Calculated properties

Crystal & Space group & System & experimental value & Method & Result \\
\hline
Sb₂STe₂(010) slab & C2/m, monoclinic & t_film = 4.1 Å & - & PET-MAD-S 1.6+D3(BJ) (machine-learned potential) & surface energy 0.20 J/m² \\
wurtzite Si₀.₅Ge₀.₅ & - & neutral argon interstitial (Arᵢ), Si-rich limit, 36-atom supercell & - & DFT (r2SCAN) & formation energy 4.63 eV \\
Ta₄NbVN₆ & P6̄, hexagonal & - & - & rev-vdW-DF2 & density of states within about 0.4 eV of the Fermi level 0.207 states/eV per atom \\
Pt & Fm-3m & neutral Pt vacancy, 27-atom cell, from the pure elements & Pt (Fm-3m): vacancy formation energy 34.3 kcal/mol & DFT (r2SCAN) & formation energy 0.63 eV \\
ordered Cs₀.₂₅Rb₀.₇₅GaS₂ & C2, monoclinic & - & - & DFT (r2SCAN) & calculated band gap 3.63 eV \\
ordered SnS₁.₂₅Se₀.₇₅ & R3m, rhombohedral & substitutional aluminum on the tin site (Al_{Sn}) (next to 3 S and 3 Se), sublattice concentration 1/8 & undoped SnS1.25Se0.75 (alloy, P-3m1): optical gap 1.71 eV (300 K, piezoreflectance) & hybrid DFT (HSE06) & calculated widest gap near the Fermi level 0.924 eV; calculated gap between filled and empty levels 0.000 eV; net spin moment of the cell 1 μB; largest spin moment on one atom 0.220 μB \\
Ta₆CN₂ & P312, trigonal & - & - & DFT (PBEsol) & bulk modulus 299 GPa \\
Al₃Sn & I4/mmm, tetragonal & - & - & DFT (r2SCAN) & lattice constant a 4.226 Å; lattice constant c 8.412 Å \\